First-principles data

MgS (Pm-3n) was studied in PBE, where its V/N equals 28.4 Å³/atom. Measurements on MgS (Fm-3m) find a volume of 17.61 Å³/atom (diffraction).
MnSnO$_{4}$ (P2$_{1}$2$_{1}$2) was studied in r2SCAN+U, where its V/N equals 10.5 Å³/atom.